Simulation summary

Formula; Space group; System; Method; Remark; Result; lab value
ordered Hg0.5Zn0.5S; P3m1; -3% uniaxial strain along [11-20]; SevenNet-l3i5 (machine-learned potential); -; "E_strained − E_unstrained 3.333 meV atom⁻¹; uniaxial stress σ (positive in tension) -1.531 GPa"; -
ordered Ba0.5Sr0.5HfO3; P4/mmm; +1.5% biaxial strain in the (001) plane; HSE06@PBE; -; computed bandgap energy 5.3 eV; -
skutterudite RhSb3; -; -; PBEsol; -; "longitudinal wave velocity of the polycrystalline aggregate 4.725 km/s; S-wave velocity of the polycrystalline material 2.679 km/s; Debye temperature from elastic constants 304.5 K"; -
ordered Ga0.2Al0.8As; Cm; -1% uniaxial strain along [001]; PBEsol; -; volume per atom 23 Å3/atom; -
ordered Ga0.75Al0.25N; P3m1; +1% biaxial strain in the (10-10) plane, other dimensions held; BLYP+D3; -; CBM effective mass 0.20 mₑ; -
ZrWSn2Se4S4; C2/m; +1.5% biaxial strain in the (100) plane; LDA; -; "E_strained − E_unstrained 2.050 meV atom⁻¹; average in-plane stress (tensile positive) 0.927 GPa"; -
VMoTe4; P2/m; -; rVV10; doubtful; "crystallographic density Dx 6.872 g cm⁻³; ⟨dNN⟩ 2.735 angstrom; a 6.290 angstrom; b lattice parameter 3.622 angstrom; unit-cell parameter c 6.971 angstrom; angle β between the conventional lattice vectors a and c 90.10 degrees"; -
titanite (CaTiSiO5); C2/c; +3% biaxial strain in the (100) plane; PBEsol; -; "E_strained − E_unstrained 19.86 meV atom⁻¹; average in-plane stress (tensile positive) 8.977 GPa"; -
EuGeN2; P3m1; -1.2% uniaxial strain along [1-100]; PBEsol; -; ⟨ε⊥⟩ 0.431 %; -
ordered Mg0.25Cd0.5Zn0.25Te; Cm; +2% biaxial strain in the (001) plane; PBE; -; volume per atom 35 Å3/atom; -
ordered Ba0.75Sr0.25Te; Pm-3m; +2% uniaxial strain along [110], other dimensions held; LDA; -; "harmonic mean of the directional hole effective masses 0.327 mₑ; E_strained − E_unstrained 3.119 meV atom⁻¹; uniaxial stress σ (positive in tension) 1.229 GPa"; -
BiSbSeTe2; -; two-dimensional structure, -1.5% uniaxial strain along a shortest lattice vector; PBE; -; valence band maximum below the vacuum level 5.0 eV; -
C; Fd-3m; -; SCAN; -; volume per atom 6 Å3/atom; volume = 5.67 Å³/atom (313 K, diffraction)
TaNbW2As8; Cm; -2% biaxial strain in the (100) plane; PBEsol; -; "electronic DOS in a window of about ±0.4 eV centered on the Fermi energy 0.317 states/eV per atom; E_strained − E_unstrained 13.96 meV atom⁻¹; average in-plane stress (tensile positive) -6.589 GPa"; -
Zr6AlSiC4; P-6m2; on the lattice of Ti6AlSiC4; PBEsol; -; electronic DOS in a window of about ±0.4 eV centered on the Fermi energy 0.331 states/eV per atom; -
ordered InGa0.5Al0.5O3; P-6m2; -; SevenNet-l3i5+D3(BJ) (machine-learned potential); -; volume per atom 11 Å3/atom; -
MgZn4O5; Cm; -0.5% biaxial strain in the (100) plane; PET-OMAD-S (machine-learned potential); -; "E_strained − E_unstrained 0.307 meV atom⁻¹; average in-plane stress (tensile positive) -0.872 GPa"; -
PtNiSi2; Pmc2_1; -; PBE; -; first-shell Pt bond distance (max.) 2.823 angstrom; -
SnZnSSe; P-6m2; at 4 GPa; revTPSS; doubtful: the gap is so narrow that the bands may be crossed or inverted; computed minimum direct band gap 0.309 eV; -
ordered W0.5Mo0.5O3; -; two-dimensional structure; GLLB-SC; -; harmonic mean of the directional hole effective masses 1.345 mₑ; -
ordered V3As1.5P0.5; Cmc2_1; -; PBE; -; heat of formation -0.5 eV atom⁻¹; -
Sc5In2N7; C2/m; +1.6% biaxial strain in the (010) plane; SevenNet-0 (machine-learned potential); -; "E_strained − E_unstrained 6.493 meV atom⁻¹; average in-plane stress (tensile positive) 5.413 GPa"; -
ordered MnS0.5Se0.5; P-6m2; +2% uniaxial strain along [1-100]; PBEsol; doubtful; "electronic DOS in a window of about ±0.2 eV centered on the Fermi energy 0.188 states/eV per atom; mean Fermi velocity ⟨vF⟩ 3.081 10⁵ m/s"; -
KMg7; P-6m2; -; LDA; -; electronic DOS in a window of about ±0.2 eV centered on the Fermi energy 0.474 states/eV per atom; -